Crystal & Symmetry & System & Theory & Remark & Result & lab value \\
\hline
SrAl2HfO6 & R32 & - & r²SCAN & - & lowest ω_opt(Γ) (< 0 if imaginary) -229.8 cm⁻¹ & - \\
CuAlO2 & P6_3/mmc & using the CuGaO2 cell parameters & PBEsol & without LO-TO splitting & top zone-centre optical mode 756 cm⁻¹ & unstrained CuAlO2 (rhombohedral delafossite, R-3m): highest zone-centre phonon = 767.2 cm⁻¹ (Raman spectroscopy) \\
RuAl2 & Fddd & -2% uniaxial strain along [100] & PBEsol & - & volume per atom 13.6 Å3/atom & - \\
ordered Mg0.5Hg0.5Se & R3m & - & PBEsol & - & volume per atom 28.2 Å3/atom & - \\
ordered Hf0.5Zr0.5O2 & Cmmm & - & r²SCAN & - & theoretical lowest direct bandgap 4.217 eV & - \\
ordered Ba0.25Sr0.75F2 & R-3m & - & PBEsol & - & ΔEf -3.93 eV atom⁻¹ & - \\
ordered Mg0.25Zn0.75S & P-43m & - & PET-MAD-S 1.6 (machine-learned potential) & - & volume per atom 20.3 Å3/atom & - \\
SiGe & Pmma & +2% biaxial strain in the (010) plane & GFN1-xTB (tight binding) & without LO-TO splitting & top zone-centre optical mode 397 cm⁻¹ & Si0.5Ge0.5 (diamond-type random alloy, Fd-3m): highest zone-centre phonon = 490 cm⁻¹ (film, 300 K, Raman scattering) \\
Be2TaVC2 & P-6m2 & +1.5% biaxial strain in the (10-10) plane & PBEsol & - & mean density of states in a window of roughly ±0.2 eV centred on EF 0.493 states/eV per atom; strain energy 5.440 meV/atom; mean biaxial stress (tension positive) 7.222 GPa & - \\
InGa2Sb3 & P3m1 & - & LDA & - & ΔEf -0.09 eV atom⁻¹ & - \\
ZnBi2TiO6 & P4/mmm & - & LDA & - & volume per atom 11.7 Å3/atom & - \\
wurtzite AlN & P63mc & -1.5% uniaxial strain along [11-20] & r²SCAN & - & directionally averaged hole effective mass (harmonic mean) 0.742 mₑ & - \\
YNbO4 & P2/c & - & PBEsol & - & min. Y–1NN distance 2.294 Å; distance from Y to its farthest first-shell neighbor 2.429 Å & - \\
Na3As & P6_3/mmc & - & SevenNet-0 (machine-learned potential) & - & lowest ω_opt(Γ) (< 0 if imaginary) 56.93 cm⁻¹ & - \\
TaNb2VO10 & Amm2 & (100) biaxial strain, ε∥ = +2%, ε⊥ = 0 & PBEsol & - & avg. NN distance rNN 1.819 Å; min. O–1NN distance 1.718 Å; distance from O to its farthest first-shell neighbor 2.000 Å & - \\
anti-CdCl2-type Cs2O & R-3m & under biaxial strain of +2.4% in the (0001) plane & r²SCAN & doubtful: two programs disagree under PBEsol & volume per atom 34.8 Å3/atom & unstrained Cs2O (R-3m): volume = 33.10 Å³/atom (diffraction) \\
SrCaVO4 & I4mm & - & LDA & - & mean density of states in a window of roughly ±0.2 eV centred on EF 0.310 states/eV per atom; spin polarization around the Fermi energy 76.36 %; largest single-site spin moment (m_max) 0.552 μ_B & - \\
InS & R3m & - & LDA & - & volume per atom 24.6 Å3/atom & InS (Pnnm): volume = 23.29 Å³/atom (diffraction) \\
WTiSi2 & Pmc2_1 & uniaxial [010] strain of -1.5% & r²SCAN & - & a-axis lattice constant 3.930 Å; b lattice parameter 4.757 Å; lattice parameter c 6.079 Å; density ρ 8.411 g/cc; avg. NN distance rNN 2.468 Å; min. W–1NN distance 2.489 Å & - \\
cubic K2SiF6 & - & - & r²SCAN & - & volume per atom 14.4 Å3/atom & volume = 14.95 Å³/atom (298 K, diffraction) \\
MgCuO2 & P-6m2 & - & LDA & doubtful & net spin moment 0.12 μB/atom & - \\
Ba2FeMoSe6 & I4/m & under 1.5 GPa & LDA & doubtful & mean density of states in a window of roughly ±0.2 eV centred on EF 0.605 states/eV per atom; spin polarization around the Fermi energy -62.66 %; largest single-site spin moment (m_max) 2.322 μ_B & - \\
Ca2MnNiO6 & P4/mmm & - & PET-OMat-S (machine-learned potential) & without LO-TO splitting & top zone-centre optical mode 633 cm⁻¹ & - \\
B2 NiAl & Pm-3m & - & WC & - & volume per atom 11.7 Å3/atom & volume = 11.96 Å³/atom (diffraction) \\